First-principles data

[PET-OMAD-S (machine-learned potential)] ordered Ge₀.₂Sn₀.₈C in No. 160: elastic stiffness coefficient c11 = 131.9 GPa, elastic stiffness coefficient c12 = 107.8 GPa, elastic stiffness coefficient c13 = 25.71 GPa, elastic stiffness coefficient c33 = 142.2 GPa, elastic stiffness coefficient c44 = -43.27 GPa
[PET-OMat-S (machine-learned potential)] PtW₂Si₅ in No. 123: elastic stiffness coefficient c11 = 103.9 GPa, elastic stiffness coefficient c12 = 267.7 GPa, elastic stiffness coefficient c13 = 147.2 GPa, elastic stiffness coefficient c33 = 225.4 GPa, elastic stiffness coefficient c44 = 25.75 GPa
[SevenNet-0 (machine-learned potential)] In in No. 225: elastic stiffness coefficient c11 = 31.98 GPa, elastic stiffness coefficient c12 = 29.36 GPa, elastic stiffness coefficient c44 = -0.27 GPa
[CHGNet 0.3.0 (machine-learned potential)] Ni2TeO in P4/mmm (remark: not the ground state): elastic stiffness coefficient c11 = 195.8 GPa, elastic stiffness coefficient c12 = 164.6 GPa, elastic stiffness coefficient c13 = 42.72 GPa, elastic stiffness coefficient c33 = 312.5 GPa, elastic stiffness coefficient c44 = -19.81 GPa
[PBEsol] body-centered cubic Co (remark: doubtful: the cell is unstable against strain in DFT): elastic stiffness coefficient c11 = 200.6 GPa, elastic stiffness coefficient c12 = 252.7 GPa, elastic stiffness coefficient c44 = 151.6 GPa
[PET-OMat-S (machine-learned potential)] NiCo₂ in No. 140: elastic stiffness coefficient c11 = 200.2 GPa, elastic stiffness coefficient c12 = 221.1 GPa, elastic stiffness coefficient c13 = 121.2 GPa, elastic stiffness coefficient c33 = 307.9 GPa, elastic stiffness coefficient c44 = 61.27 GPa
[PET-OMat-S (machine-learned potential)] LuScO3 in P3m1 (remark: doubtful: the cell is unstable against strain in DFT): elastic stiffness coefficient c11 = 263.5 GPa, elastic stiffness coefficient c12 = 152.5 GPa, elastic stiffness coefficient c13 = 105.4 GPa, elastic stiffness coefficient c33 = 184.3 GPa, elastic stiffness coefficient c44 = 79.00 GPa
[PET-OMat-S (machine-learned potential)] ZrSi2C2Sn in P3m1: elastic stiffness coefficient c11 = 184.7 GPa, elastic stiffness coefficient c12 = 89.47 GPa, elastic stiffness coefficient c13 = 50.72 GPa, elastic stiffness coefficient c33 = 313.3 GPa, elastic stiffness coefficient c44 = -140.3 GPa
[PET-MAD-S 1.6+D3(BJ) (machine-learned potential)] PbZnTe2 in P-4m2 (remark: doubtful: the cell is unstable against strain in DFT): elastic stiffness coefficient c11 = 49.18 GPa, elastic stiffness coefficient c12 = 21.71 GPa, elastic stiffness coefficient c13 = 33.98 GPa, elastic stiffness coefficient c33 = 61.89 GPa, elastic stiffness coefficient c44 = -44.88 GPa
[SevenNet-l3i5 (machine-learned potential)] Ti₂FeMnO₆ in No. 146: elastic stiffness coefficient c11 = 219.1 GPa, elastic stiffness coefficient c12 = 154.7 GPa, elastic stiffness coefficient c13 = 92.38 GPa, elastic stiffness coefficient c33 = 182.6 GPa, elastic stiffness coefficient c44 = 14.67 GPa
[GFN1-xTB (tight binding)] Pt: elastic stiffness coefficient c11 = 198.8 GPa, elastic stiffness coefficient c12 = 189.2 GPa, elastic stiffness coefficient c44 = -15.51 GPa; vs experiment: C11 358 GPa (extrapolated to 0 K), C12 250.7 GPa (fcc, 298 K), C44 77 GPa (fcc)
[PBEsol] Y2ScGaN4 in R3m, on the lattice of Y2ScInN4: elastic stiffness coefficient c11 = 158.4 GPa, elastic stiffness coefficient c12 = 208.8 GPa, elastic stiffness coefficient c13 = 53.33 GPa, elastic stiffness coefficient c33 = 308.4 GPa, elastic stiffness coefficient c44 = -66.07 GPa
[MACE-MPA-0+D3(BJ) (machine-learned potential)] SnZnO₂ in No. 99: elastic stiffness coefficient c11 = 101.2 GPa, elastic stiffness coefficient c12 = 63.90 GPa, elastic stiffness coefficient c13 = 6.48 GPa, elastic stiffness coefficient c33 = 17.65 GPa, elastic stiffness coefficient c44 = -1.99 GPa
[rVV10] B₂NAs in No. 187 (remark: doubtful: the cell is unstable against strain in DFT): elastic stiffness coefficient c11 = 180.0 GPa, elastic stiffness coefficient c12 = 380.4 GPa, elastic stiffness coefficient c13 = 1.51 GPa, elastic stiffness coefficient c33 = 31.09 GPa, elastic stiffness coefficient c44 = 7.57 GPa
[PBE+D3(BJ)] Cd2PbSe3 in I-4m2 (remark: doubtful: the cell is unstable against strain in DFT): elastic stiffness coefficient c11 = 56.52 GPa, elastic stiffness coefficient c12 = 29.86 GPa, elastic stiffness coefficient c13 = 40.33 GPa, elastic stiffness coefficient c33 = 54.42 GPa, elastic stiffness coefficient c44 = -90.26 GPa
[MACE-MPA-0 (machine-learned potential)] SnSc₂PtO₆ in No. 187: elastic stiffness coefficient c11 = 158.0 GPa, elastic stiffness coefficient c12 = 248.8 GPa, elastic stiffness coefficient c13 = 104.0 GPa, elastic stiffness coefficient c33 = 174.3 GPa, elastic stiffness coefficient c44 = 24.24 GPa
[PET-OMat-S (machine-learned potential)] PbNa in No. 221: elastic stiffness coefficient c11 = 21.44 GPa, elastic stiffness coefficient c12 = 22.27 GPa, elastic stiffness coefficient c44 = 19.02 GPa
[SevenNet-l3i5+D3(BJ) (machine-learned potential)] AgBiO2 in P4mm: elastic stiffness coefficient c11 = 59.78 GPa, elastic stiffness coefficient c12 = 94.66 GPa, elastic stiffness coefficient c13 = 35.65 GPa, elastic stiffness coefficient c33 = 40.67 GPa, elastic stiffness coefficient c44 = 14.25 GPa
[r2SCAN] Ta in Fm-3m (remark: doubtful: the cell is unstable against strain in DFT): elastic stiffness coefficient c11 = 124.0 GPa, elastic stiffness coefficient c12 = 234.6 GPa, elastic stiffness coefficient c44 = 82.98 GPa
[PBE] SbAlP2 in R3m: elastic stiffness coefficient c11 = 96.00 GPa, elastic stiffness coefficient c12 = 33.88 GPa, elastic stiffness coefficient c13 = 8.22 GPa, elastic stiffness coefficient c33 = 24.61 GPa, elastic stiffness coefficient c44 = -9.30 GPa
[PBEsol] LiBr₂F in No. 123 (remark: doubtful: the cell is unstable against strain in DFT): elastic stiffness coefficient c11 = 67.83 GPa, elastic stiffness coefficient c12 = -9.83 GPa, elastic stiffness coefficient c13 = 9.42 GPa, elastic stiffness coefficient c33 = 110.7 GPa, elastic stiffness coefficient c44 = -10.72 GPa
[PET-MAD-S 1.6 (machine-learned potential)] Zr₂V₂C₃N in No. 166: elastic stiffness coefficient c11 = 264.6 GPa, elastic stiffness coefficient c12 = 320.3 GPa, elastic stiffness coefficient c13 = 138.5 GPa, elastic stiffness coefficient c33 = 434.3 GPa, elastic stiffness coefficient c44 = -565.2 GPa
[PET-OMat-S (machine-learned potential)] AsAlN₂ in No. 156, in the unit cell of InAlN₂: elastic stiffness coefficient c11 = 92.56 GPa, elastic stiffness coefficient c12 = 73.15 GPa, elastic stiffness coefficient c13 = 27.84 GPa, elastic stiffness coefficient c33 = 92.99 GPa, elastic stiffness coefficient c44 = -17.95 GPa
[SevenNet-0 (machine-learned potential)] rock salt VC in No. 225: elastic stiffness coefficient c11 = 376.4 GPa, elastic stiffness coefficient c12 = 245.3 GPa, elastic stiffness coefficient c44 = -18.29 GPa